Computed values

## CoO2 (cobalt dioxide), atomically thin sheet, bilayer, 0° twist, O atop O
HSE03 results
largest single-site spin moment (m_max): 1.140 μ_B

## Rh2SiGe in No. 14, superlattice with 2/2 periodicity
SevenNet-0 (machine-learned potential) results
ΔHf: -0.70 eV atom⁻¹

## Mo2SSeTe2 in No. 156
rev-vdW-DF2 results
average volume per atom: 21.9 A^3/atom

## VSSe, atomically thin sheet, bilayer, 0° twist, Se atop Se
PBE+D3(BJ) results
unit-cell parameter a: 3.226 Å
⟨dNN⟩: 2.386 Å
thickness between the outermost atoms: 8.883 Å
centre-to-centre interlayer spacing: 5.822 Å

## ZrTi2PdSi4 in No. 6
DFT-LDA results
remark: doubtful: it includes the strain energy of another functional's geometry
ΔHf: -0.67 eV atom⁻¹

## ideal beta-cristobalite germanium dioxide
PBEsol+D3(BJ) results
computed band gap: 2.95 eV
measured: GeO2 (rutile, P42/mnm): optical gap = 5.35 eV (direct-allowed transition)

## HfTiSiGe in No. 47, superlattice with 1/1 periodicity
DFT (PBEsol) results
ΔHf: -0.53 eV atom⁻¹

## Pd2CoNiSi4 in P21/m, 2 + 2 superlattice
optB88-vdW results
ΔHf: -0.33 eV atom⁻¹

## Sb2SeTe2, atomically thin sheet, 2L, θ = 180°, Te atop Se
MS2 results
remark: doubtful
CBM depth below vacuum: 5.01 eV

## MoSTe, sheet, two layers, turned 180°, S over Te
PBE+D3(BJ) results
unit-cell parameter a: 3.318 Å
⟨dNN⟩: 2.515 Å
thickness between the outermost atoms: 10.42 Å
centre-to-centre interlayer spacing: 7.032 Å

## Ga2SbBi in No. 160
HSE06 hybrid DFT results
computed band gap: 0.00 eV

## Nb4AsP3 in No. 8
MACE-MPA-0 (machine-learned potential) results
G_VRH: 104.5 GPa
Hill-averaged Young's modulus: 267.5 GPa
VRH Poisson's ratio: 0.280
polycrystalline longitudinal elastic wave velocity vl: 6.989 km/s
transverse acoustic velocity vT in polycrystalline form: 3.863 km/s
Debye temperature derived from elastic moduli: 508.6 K

## TaNbSe2Te2 in No. 156
rev-vdW-DF2 results
remark: doubtful: the average over energy may be far from the value at the Fermi level itself, and can even change the other way
D(E) averaged from about 0.4 eV below to about 0.4 eV above EF: 0.753 states/eV per atom

## Ga2Al2AsP2Sb in No. 6
r2SCAN meta-GGA results
computed band gap: 0.66 eV

## Cs2SnPbCl6 in No. 123, superlattice with 2/2 periodicity
DFT (PBEsol) results
average volume per atom: 34.7 A^3/atom

## CsVI3 in P63/mmc
r2SCAN meta-GGA results
ΔHf: -1.40 eV atom⁻¹

## CoCuAl in No. 156
SCAN results
D(E) averaged from about 0.4 eV below to about 0.4 eV above EF: 0.450 states/eV per atom
spin polarization near the Fermi level: -19.58 %
largest single-site spin moment (m_max): 1.564 μ_B

## CoPtCu in No. 44
EAM (force field) results
average volume per atom: 12.1 A^3/atom

## CsRbCu2S4 in No. 38, superlattice with 1/1 periodicity
r²SCAN+D3(BJ) results
computed band gap: 1.05 eV

## BaCaNCl in No. 160
PET-MAD-S 1.6+D3(BJ) (machine-learned potential) results
ΔHf: -1.77 eV atom⁻¹

## SnS2 (tin disulfide), atomically thin sheet
PBE+D3(BJ) results
CBM depth below vacuum: 5.19 eV

## ScInGa2O6 in No. 187, superlattice with 2/2 periodicity
r2SCAN meta-GGA results
harmonic average of the effective mass of holes over crystal directions: 2.829 mₑ

## In2PAs in P-4m2
DFT (PBEsol) results
remark: doubtful: it includes the strain energy of another functional's geometry
ΔHf: -0.19 eV atom⁻¹

## WMoSe4 in No. 187
PBE+D3(BJ) results
computed band gap: 0.78 eV
measured: Mo0.5W0.5Se2 (monolayer, P63/mmc): optical gap = 1.57 eV (monolayer, 300 K, photoluminescence)